Simulation summary

According to DFT (PBEsol), trigonal Fe6CN2 (No. 162) has a B_0 of 266 GPa.
At the DFT (PBEsol) level, cubic TiRu2Ga (No. 225) (lattice fixed to that of TiCo2Ga) shows a B_0 of 428 GPa.
According to PET-OMAD-S (machine-learned potential), orthorhombic Zn5Sc3 (No. 65) has a B_0 of 78 GPa.
At the r2SCAN meta-GGA level, tetragonal IrPt (No. 141) shows a B_0 of 325 GPa. Experimentally, Ir0.5Pt0.5 (fcc solid solution, Fm-3m) has a bulk modulus of 321 GPa (300 K, synchrotron XRD in diamond anvil cell).
According to PET-MAD-S 1.6 (machine-learned potential), NaKMg2BiSb (Aem2) has a B_0 of 23 GPa.
According to PET-OMAD-S (machine-learned potential), tetragonal VN (No. 109) has a B_0 of 312 GPa. As measured, VN (Fm-3m) has a bulk modulus of 268 GPa (single crystal, film, Voigt-Reuss-Hill average of measured single-crystal elastic constants).
According to DFT (PBEsol), trigonal Ru3CuAl2 (No. 156) has a B_0 of 212 GPa.
According to optB88-vdW, orthorhombic RuF2Br2 (No. 65) (remark: not the ground state) has a B_0 of 26 GPa.
At the DFT (PBEsol) level, cubic WPd3 (No. 221) shows a B_0 of 249 GPa.
According to MACE-MPA-0 (machine-learned potential), CaBe2Ge2-type UCo2P2 has a B_0 of 169 GPa.
At the rev-vdW-DF2 level, tetragonal S (No. 139) shows a B_0 of 28 GPa. When S (orthorhombic, Fddd) is measured, the bulk modulus is 7.7 GPa.
At the DFT (PBEsol) level, RbAlP (C2/m) shows a B_0 of 31 GPa.
At the MACE-MPA-0 (machine-learned potential) level, monoclinic Ag2CdGeTe3Se (No. 8) shows a B_0 of 35 GPa.
At the MACE-MPA-0 (machine-learned potential) level, rhombohedral ordered Sn1.5Si1.5C4 (No. 160) shows a B_0 of 172 GPa.
At the MACE-MPA-0 (machine-learned potential) level, orthorhombic SnZn3S2Se2 (No. 35) shows a B_0 of 40 GPa.
At the SevenNet-0 (machine-learned potential) level, orthorhombic MgZr3Ir2NiGa2 (No. 38) shows a B_0 of 120 GPa.